PtTeSe (space group No. 156) by DFT (LDA) => density of states within about 0.2 eV of the Fermi energy 0.342 states/eV per atom, average v_F 5.466 10⁵ m/s
LuZrPt4 (space group F-43m) by DFT-PBE => density of states within about 0.2 eV of the Fermi energy 0.644 states/eV per atom
LuTaO4 (space group No. 115) by DFT (LDA) => harmonic mean of the directional hole effective masses 1.419 mₑ
cinnabar (HgS) (space group P3221), -0.75% biaxial strain in the (10-10) plane by PBEsol+D3(BJ) => V/N 19.9 Å^3/atom [expt.: unstrained HgS (P3221): volume = 23.55 Å³/atom (diffraction)]
AgInCuSn (space group No. 6), -3% [001] uniaxial strain, lateral dimensions fixed by PET-OMAD-S (machine-learned potential) => total energy per atom referenced to zero strain 4.498 meV per atom, longitudinal stress in uniaxial tension (+) or compression (−) -2.609 GPa
smithsonite (ZnCO3) (space group No. 167), -2.4% [0001] uniaxial strain by PET-MAD-S 1.6 (machine-learned potential) => total energy per atom referenced to zero strain 2.030 meV per atom, longitudinal stress in uniaxial tension (+) or compression (−) -2.936 GPa
Hf2ZrVO8 (space group No. 65) by vdW-DF => density of states within about 0.4 eV of the Fermi energy 0.274 states/eV per atom, spin polarization near the Fermi level 99.55 %, highest spin magnetic moment among all atomic sites 0.995 μ_B
B2NP (space group P-6m2) by rev-vdW-DF2 => ΔE_f 0.11 eV per atom
2H-Si0.5Ge0.5 by revTPSS => ΔE_f 0.04 eV per atom
LaMg4Si3 (space group P4/mmm) by DFT-PBEsol => ΔE_f -0.34 eV per atom
Ti3Cu2Al2 (space group I4mm), -4.5% biaxial strain in the (001) plane by DFT-PBEsol => density of states within about 0.2 eV of the Fermi energy 0.688 states/eV per atom, total energy per atom referenced to zero strain 28.08 meV per atom, mean in-plane stress σ_∥ (positive = tensile) -7.186 GPa
VWB4 (space group P-6m2) by DFT (r2SCAN) => density of states within about 0.4 eV of the Fermi energy 0.291 states/eV per atom